Computed values

PBEsol predicts that the (100) surface plane of orthorhombic MnCoAs in Pmm2 (8.8 Å film) has a total magnetic moment per atom of 1.08 Bohr magnetons per atom. optB88-vdW predicts that trigonal FePd2Co3Ni3 in P31m has a total magnetic moment per atom of 1.13 Bohr magnetons per atom. rev-vdW-DF2 gives monoclinic FeNiCl4 in C2/m a total magnetic moment per atom of 1.00 Bohr magnetons per atom. PBE gives the (100) surface of Fe2CoNi in Imm2 (3.7 Å film) a total magnetic moment per atom of 2.14 Bohr magnetons per atom. Experiment gives CuCr2Se4 (Fd-3m) a saturation moment per atom of 0.7186 μB (4.2 K, magnetometry). PBE predicts that cubic CuCr2Se4 in Fd-3m has a total magnetic moment per atom of 0.74 Bohr magnetons per atom. PBEsol predicts that the (010) surface plane of orthorhombic chromium tantalate (CrTaO4) in Cmmm (6.6 Å film) has a total magnetic moment per atom of 0.50 Bohr magnetons per atom. LDA predicts that a nanosheet of Cr2Si2Te5S has a total magnetic moment per atom of 0.60 Bohr magnetons per atom. PBE predicts that double perovskite barium nickel tungstate has a total magnetic moment per atom of 0.20 Bohr magnetons per atom. r2SCAN predicts that tetragonal NiCoPd6 in P4/mmm has a total magnetic moment per atom of 0.61 Bohr magnetons per atom. LDA gives GdSb in Fm-3m a total magnetic moment per atom of 3.48 Bohr magnetons per atom. LDA predicts that the (110) surface plane of cubic Ta2MoCo in Fm-3m (8.9 Å film) has a total magnetic moment per atom of 0.09 Bohr magnetons per atom. PBEsol predicts that the (101) surface plane of tetragonal iron digermanide (FeGe2) in I4/mcm (7.5 Å film) (remark: not the ground state) has a total magnetic moment per atom of 0.44 Bohr magnetons per atom.